[PBE+D3(BJ)] hexagonal WMoS2Se2 [P-6m2, #187], (0001) in-plane biaxial strain of +1% (remark: doubtful): mean high-frequency relative permittivity = 13.42
[PET-OMAD-S (machine-learned potential)] tetragonal AuInSn2 [P4mm, #99]: Hill-averaged shear modulus GH = 6.01 GPa, modulus of elasticity (Hill average) = 17.46 GPa, Poisson's ratio (Hill) = 0.452, polycrystalline longitudinal sound velocity = 2.652 km s⁻¹, shear sound speed (polycrystalline) = 0.783 km s⁻¹, ΘD (elastic) = 93.10 K
[LAK] tetragonal Sr2VSbO6 [P4/mmm, #123]: net magnetization = 0.20 μ_B/atom
[PBEsol] tetragonal RhIr5Al6 [P4/mmm, #123]: formation energy per atom = -0.97 eV atom⁻¹
[PBEsol] rhombohedral Ga8P3NAs4 [R3m, #160], (0001) biaxial strain, ε∥ = +1.5%, ε⊥ = 0: theoretical Eg = 0.00 eV
[PBEsol] orthorhombic PdHg2Zn [Pmm2, #25], (001) in-plane biaxial strain of -3%: distance from mercury to the furthest atom in its first coordination sphere = 3.193 Å, out-of-plane strain normal to (001) = 4.542 %
[HSE06@PBE] rhombohedral In2SeS [R3m, #160], +1.12% shear, axes [1-100] and [0001]: theoretical minimum direct band gap = 0.936 eV
[PBEsol] monoclinic Sn4GeSi7 [Cm, #8], under uniaxial strain of -1% in the [010] direction: theoretical Eg = 0.00 eV
[SCAN] AlNiCu [I4mm]: DOS near EF (about ±0.2 eV) = 0.429 states/eV per atom, average band velocity magnitude at EF = 6.814 10⁵ m/s
[PBE+U] Li2NiMn3O8 [R-3m], +1% biaxial strain in the (0001) plane (remark: not the ground state): net magnetization = 0.79 μ_B/atom [experimental value: unstrained LiNi0.5Mn1.5O4 (alloy, spinel): saturation moment per atom 0.469 μB (4.2 K)]
[PBEsol] CsSnIBr2 perovskite [P4/mmm, #123], under uniaxial strain of -2% in the [110] direction: strain energy per atom = 1.178 meV atom⁻¹, uniaxial stress (tension positive) = -0.422 GPa
[PBEsol] tetragonal BaPbHf2O6 [P4/mmm, #123], +1.8% shear, axes [100] and [001]: strain energy per atom = 1.135 meV atom⁻¹, τ_shear = 1.442 GPa
[PBE] rhombohedral EuCO3 (europium(II) carbonate) [R3m, #160], under 3 GPa pressure: lattice parameter a = 5.106 Å, unit-cell parameter c = 8.297 Å, mass density = 5.638 g cm⁻³, average nearest-neighbor distance ⟨dNN⟩ = 1.544 Å, shortest bond length from C to its first coordination sphere = 1.298 Å, distance from carbon to the furthest atom in its first coordination sphere = 1.298 Å
[rigid-ion Morse (force field)] tetragonal Ba2ZrTiO6 [P4mm, #99], (110) biaxial strain, ε∥ = -3%, ε⊥ = 0 (remark: doubtful): strain energy per atom = 34.52 meV atom⁻¹, average in-plane normal stress (+ tensile, − compressive) = -14.66 GPa
[PBEsol] GeHf2N4 [P21/m]: average volume per atom = 14.5 Å³ per atom
[PET-OMat-S (machine-learned potential)] hexagonal InAlO3 [P6_3/mmc, #194], under uniaxial strain of +0.5% in the [0001] direction (remark: without LO-TO splitting): highest Γ-point phonon frequency = 736 cm^-1
[PBE] trigonal GeSn2 [P-3m1, #164], under 3 GPa pressure: average volume per atom = 30.2 Å³ per atom
[r²SCAN] orthorhombic Ba3Al2Sn2 [Immm, #71], (001) biaxial strain, ε∥ = +2.4%, ε⊥ = 0: average nearest-neighbor distance ⟨dNN⟩ = 3.123 Å, shortest bond length from Al to its first coordination sphere = 2.555 Å, distance from aluminum to the furthest atom in its first coordination sphere = 2.811 Å
[PET-MAD-S 1.6 (machine-learned potential)] vacancy-ordered double perovskite cesium hexachloroplatinate [Fm-3m, #225], under uniaxial strain of -0.5% in the [111] direction: average volume per atom = 30.6 Å³ per atom [experimental value: unstrained Cs2PtCl6 (Fm-3m): volume 29.41 Å³/atom (diffraction)]
[PBEsol] rhombohedral Zn3TeO6 (zinc orthotellurate) [R3, #146], (0001) in-plane biaxial strain of -1.2%: lattice parameter a = 5.142 Å, unit-cell parameter c = 13.95 Å, mass density = 6.547 g cm⁻³, average nearest-neighbor distance ⟨dNN⟩ = 1.961 Å, shortest bond length from Te to its first coordination sphere = 1.934 Å, distance from tellurium to the furthest atom in its first coordination sphere = 1.961 Å
[MS2] orthorhombic In2Al2N3P [Pmm2, #25]: DOS near EF (about ±0.2 eV) = 0.074 states/eV per atom
[LDA] orthorhombic Ag2Cu3NiSn2 [Amm2, #38], (001) in-plane biaxial strain of +2%: DOS near EF (about ±0.2 eV) = 0.406 states/eV per atom
[PBE] cubic MgCuSn [F-43m, #216]: DOS near EF (about ±0.2 eV) = 0.348 states/eV per atom, average band velocity magnitude at EF = 9.911 10⁵ m/s
[LDA] trigonal PtPbCSn [P3m1, #156]: DOS near EF (about ±0.2 eV) = 0.498 states/eV per atom